Computed values

ordered CdTe0.5S0.5 (P-4m2, tetragonal)
functional: DFT (PBEsol)
computed band-gap energy: 0.45 eV

ordered Mg0.25Zn0.75O (P3m1, trigonal)
functional: DFT (PBEsol)
computed band-gap energy: 1.14 eV
expt.: Mg0.25Zn0.75O (alloy, wurtzite, P63mc): band gap 3.8 eV (film, 300 K, optical absorption)

ordered CsI0.5Br0.5 (R-3m, rhombohedral)
functional: PBE0@PBE
computed band-gap energy: 5.56 eV

In2GaAlO6 (R3)
functional: DFT (PBE)
computed band-gap energy: 2.01 eV

InNa3F6 (Fm-3m, cubic)
functional: DFT (PBEsol)
computed band-gap energy: 4.81 eV

GaAl3As3Sb (Ima2)
functional: HSE06+D3(BJ)
computed band-gap energy: 1.30 eV

SnS2 (Fd-3m)
functional: HSE06 hybrid DFT
computed band-gap energy: 1.98 eV
expt.: SnS2 (phase not stated): band gap 2.18 eV (bulk)

Sr2InVO6 (Fm-3m)
functional: PBE0
computed band-gap energy: 3.84 eV

γ-CuBr (F-43m)
functional: DFT (PBEsol)
computed band-gap energy: 0.40 eV
expt.: band gap 3.1 eV (zincblende, low-temperature data where available)

Al2BiLaO6 (I-42m, tetragonal)
functional: r2SCAN0
computed band-gap energy: 4.85 eV

GaCuSSe (Pmm2, orthorhombic), constrained to the CuInSSe lattice
functional: WC
computed band-gap energy: 0.00 eV
expt.: unstrained GaCuSSe (I-42d): optical gap 1.92 eV (temperature not clearly stated, probably 77 K, absorption)

Sr2TiSnO6 (Fm-3m), +3% uniaxial strain along [110]
functional: r2SCAN meta-GGA
computed band-gap energy: 3.42 eV

TaScSr2O6 (Pmm2, orthorhombic)
functional: HSEsol
computed band-gap energy: 2.74 eV

IrPd (P-3m1, trigonal)
functional: vdW-DF-cx
computed band-gap energy: 0.00 eV

AlAsO4 (I-4, tetragonal), constrained to the AlPO4 lattice
functional: DFT-LDA
computed band-gap energy: 4.31 eV

AlGa5N6 (P3m1, trigonal), -1% (0001) biaxial strain
functional: HSE06@PBE
computed band-gap energy: 3.52 eV

AgCoGe2 (Pmn2_1, orthorhombic), under 1.5 GPa
functional: DFT (PBEsol)
computed band-gap energy: 0.00 eV

ordered Mg0.5Zn0.5O (P3m1, trigonal)
functional: HSEsol
computed band-gap energy: 3.43 eV
expt.: Mg0.5Zn0.5O (alloy, P63mc): band gap 4.5 eV (film)

NiCo7Fe2 (P3m1, trigonal)
functional: PW91
computed band-gap energy: 0.00 eV

Sn6CuAu2Pt3 (P-3m1, trigonal)
functional: DFT (PBE)
computed band-gap energy: 0.00 eV

PbSrCl4 (P4/nmm, tetragonal)
functional: HSE06@PBE
computed band-gap energy: 4.36 eV

HTaO3 (R-3, rhombohedral)
functional: PBE0@PBE
computed band-gap energy: 5.13 eV
expt.: HTaO3 (phase not stated): optical gap 4.7 eV (powder, described as N-doped, UV-vis diffuse reflectance)

double perovskite ReSr2LiO6 (Fm-3m, cubic)
functional: HSE06@PBE
computed band-gap energy: 3.44 eV

L12 NiAu3
functional: DFT (PBEsol)
computed band-gap energy: 0.00 eV